Computed values

Bi₂Sb₄SeTe₈ [P3m1] (sheared by +6.75% between the [1-100] and [11-20] axes) was studied in HSE06+D3, where its computed VBM–CBM gap equals 0.3 eV.
NaNbWO6 [P-421m] was studied in r²SCAN, where its volume equals 12 Å³ per atom.
Within HSE06, Y₄CSn₂ [I4/mmm] is found to have a computed VBM–CBM gap of 0.0 eV.
C15 EuRh₂ ((001) plane strained biaxially by -2.4%) was studied in WC, where its mean density of states in a window of roughly ±0.2 eV centred on EF equals 2.558 states/eV per atom, its electron spin polarization in an energy window around EF equals 76.24 % and its maximum site-projected spin moment equals 6.546 μB.
Rb₂MnBr₄ [I4/mmm] was studied in HSE06 (remark: not the ground state), where its G_VRH equals 7.73 GPa, its Hill-averaged Young's modulus equals 20.15 GPa, its C11 equals 31.96 GPa, its C12 equals 7.53 GPa, its C13 equals 10.91 GPa and its C33 equals 31.91 GPa.
MnNiS₂ [R-3m] was studied in RPA@PBEsol (remark: doubtful: it includes the strain energy of another functional's geometry), where its formation energy from the elements equals -0.4 eV/atom.
SrPd₅Ge₂ [Immm] was studied in PET-OMat-S (machine-learned potential), where its volume equals 18 Å³ per atom.
ZrICl [P-1] was studied in HSE06+D3, where its volume equals 28 Å³ per atom.
Nb₄Co₃Ni₃Cu₂ [Pm] was studied in r²SCAN, where its ⟨d⟩ from the Cu site to its 6 NNs equals 2.379 angstrom.
Within PET-OMAD-S (machine-learned potential), SrHfO3 [Cmcm] is found to have a volume of 21 Å³ per atom.
Within HSE06, Co4PdCu [P-6] (+0.8% uniaxial strain along [11-20]) (remark: doubtful: the cells may be in different spin or electronic states, so their differences needn't come from the stated change) is found to have a net magnetic moment μ of 1.4 μ_B/atom.
NbPd₆Cu [Amm2] was studied in MS-B86bl, where its mean density of states in a window of roughly ±0.4 eV centred on EF equals 0.760 states/eV per atom.
HfZrSi₂C₄ [P3m1] was studied in PET-OMat-S (machine-learned potential), where its volume equals 13 Å³ per atom.
Within r²SCAN, RuNi₂Al₃ [P4/mmm] is found to have a formation energy from the elements of -0.7 eV/atom.
Within v2-sregTM, TcF₆ [R-3] (P = 1 GPa) is found to have a mean density of states in a window of roughly ±0.2 eV centred on EF of 1.626 states/eV per atom.
Within HSE06, KYIn2Cl6 [R3] is found to have a formation energy from the elements of -1.8 eV/atom.
Within GGA-PBEsol, RuNi₃Al₄ [P4/mmm] is found to have a mean density of states in a window of roughly ±0.2 eV centred on EF of 0.371 states/eV per atom, a G_VRH of 96.77 GPa, a Hill-averaged Young's modulus of 247.2 GPa, a C11 of 275.2 GPa, a C12 of 134.8 GPa and a C13 of 144.6 GPa.
Within r2SCAN+SOC, Au2GaPb2 [Cmc21] (-2.25% uniaxial strain along [100]) is found to have a mean density of states in a window of roughly ±0.2 eV centred on EF of 0.281 states/eV per atom.
Within LDA, Mo₄AlGeC₂ [P-6m2] ((10-10) plane strained biaxially by +2.4%) is found to have a mean density of states in a window of roughly ±0.2 eV centred on EF of 0.610 states/eV per atom.
ZnSeO₄ [I4₁/a] was studied in HSE06+D3(BJ), where its photon energy at which the absorption coefficient reaches 10 μm⁻¹ equals 5.485 eV, its reflectivity at 589 nm equals 9.319 %, its RI at 589 nm equals 1.879, its 589 nm extinction coefficient equals 0.000, its RI at 193 nm equals 2.194 and its 193 nm extinction coefficient equals 0.366.
FeTa₂O₆ [P4₂/mnm] was studied in r²SCAN, where its maximum site-projected spin moment equals 3.666 μB. Measurements on FeTa2O6 (P42/mnm) find an ordered moment of 4.08 μB (for Fe).
Within EAM (force field), FePt₂Ni₈ [C2/m] is found to have a volume of 11 Å³ per atom.
C₃H₅Cl₅NNb [Pna2₁] was studied in rVV10, where its volume equals 17 Å³ per atom. In experiments on it, the volume is 18.20 Å³/atom (293 K, diffraction).
Within GGA-PBEsol, RuGaO₃ [R-3] (in the RuAlO₃ lattice) is found to have a ⟨dNN⟩ of 1.898 angstrom and a ⟨d⟩ from the Ga site to its 6 NNs of 1.959 angstrom.